Computed values

Sr18NiTi6Ge2O36 [Fmmm] was studied in HSE06, where its calculated band gap equals 2.81 eV.

In experiments on Ca3V2O8 (R3c), the band gap is 3.55 eV (powder, UV-vis diffuse reflectance). Within HSE06, Ca3V2O8 [C2/m] is found to have a calculated band gap of 5.16 eV.

Within HSE06, CsMgH3 [Pnma] is found to have a calculated band gap of 4.59 eV.

Zn4PdO5 [P2/m] was studied in DD-r2SCANH with spin-orbit coupling, where its calculated band gap equals 1.96 eV.

Within GW (G0W0@r2SCAN), RuBeSi [Fdd2] (start: r²SCAN) is found to have a calculated band gap of 1.19 eV.

Within HSE06, Ni3SiO5 [C2/m] is found to have a calculated band gap of 4.46 eV.

Within r2SCAN, KHfTe2 [R-3m] is found to have a calculated band gap of 0.00 eV.

PbMgSi2O6 [C2/c] was studied in DD-RSH-CAM with spin-orbit coupling, where its calculated band gap equals 6.21 eV.

Y2TeS2 [Immm] was studied in r2SCAN, where its calculated band gap equals 2.23 eV.

Within evGW0, Mg2SeS [P4/mmm] is found to have a calculated band gap of 4.14 eV.

Ca2(O2)F2 [C2/m] was studied in HSE06, where its calculated band gap equals 4.90 eV.

NaLa2BiTeSe [P-3m1] was studied in rev-vdW-DF2, where its calculated band gap equals 0.43 eV.

CuB3S4 [C2/m] was studied in HSE06, where its calculated band gap equals 2.34 eV.

In experiments on SrFeO3 (Pm-3m), the band gap is 0.0 eV (film, ellipsometry). cubic perovskite SrFeO3 [Pm-3m] was studied in r2SCAN, where its calculated band gap equals 0.00 eV.

Within r2SCAN, Na16Al8Ta5Nb3O40 [P1] is found to have a calculated band gap of 2.89 eV.

CdZnTeS [P3m1] was studied in HSE06, where its calculated band gap equals 1.47 eV.

Within HSE06, CuAlSi2P4 [I-4] is found to have a calculated band gap of 1.63 eV.

Measurements on GeSe2 (amorphous) find an optical gap of 2.24 eV (298 K, approximate). Within DD-RSH-CAM with spin-orbit coupling, cristobalite-like GeSe2 [I-42d] is found to have a calculated band gap of 2.67 eV.

tungsten dioxide [P63/mmc] was studied in HSE06, where its calculated band gap equals 1.57 eV.

Cu3SiSe3 [R-3] was studied in r2SCANh, where its calculated band gap equals 2.04 eV.

barium diselenide [P3121] was studied in HSE06, where its calculated band gap equals 1.08 eV.

MoNF [Pc] was studied in r2SCAN, where its calculated band gap equals 0.50 eV.

Within r2SCAN+rVV10, CuZnSn [F-43m] is found to have a calculated band gap of 0.00 eV.

MgZnBe2Te4 [I-4] was studied in DD-r2SCANH with spin-orbit coupling, where its calculated band gap equals 2.96 eV.

Within r2SCAN, Ta9Co8CuGa2Ge7 [I-4m2] is found to have a calculated band gap of 0.54 eV.

Within r2SCANh, BaSr7Ti8O24 [Pm-3m] is found to have a calculated band gap of 3.09 eV.

InSbTeSe2 [R3m] was studied in r2SCAN, where its calculated band gap equals 0.56 eV.

Ti3Si2N6 [P-3m1] was studied in r2SCAN, where its calculated band gap equals 0.00 eV.

Li18ZnNi3Mn4(CO3)8F18 [P3] was studied in HSE06, where its calculated band gap equals 2.08 eV.

Experiment gives Al0.5Ga1.5O3 (alloy, monoclinic beta, C2/m) a band gap of 5.15 eV (film, XPS energy loss onset). Within r2SCAN, Ga3AlO6 [R-3] is found to have a calculated band gap of 3.77 eV.

Na2AgAuO4 [P2/m] was studied in HSE06, where its calculated band gap equals 2.24 eV.

Ba3Al6Si2O16 [C2] was studied in r2SCAN, where its calculated band gap equals 4.89 eV.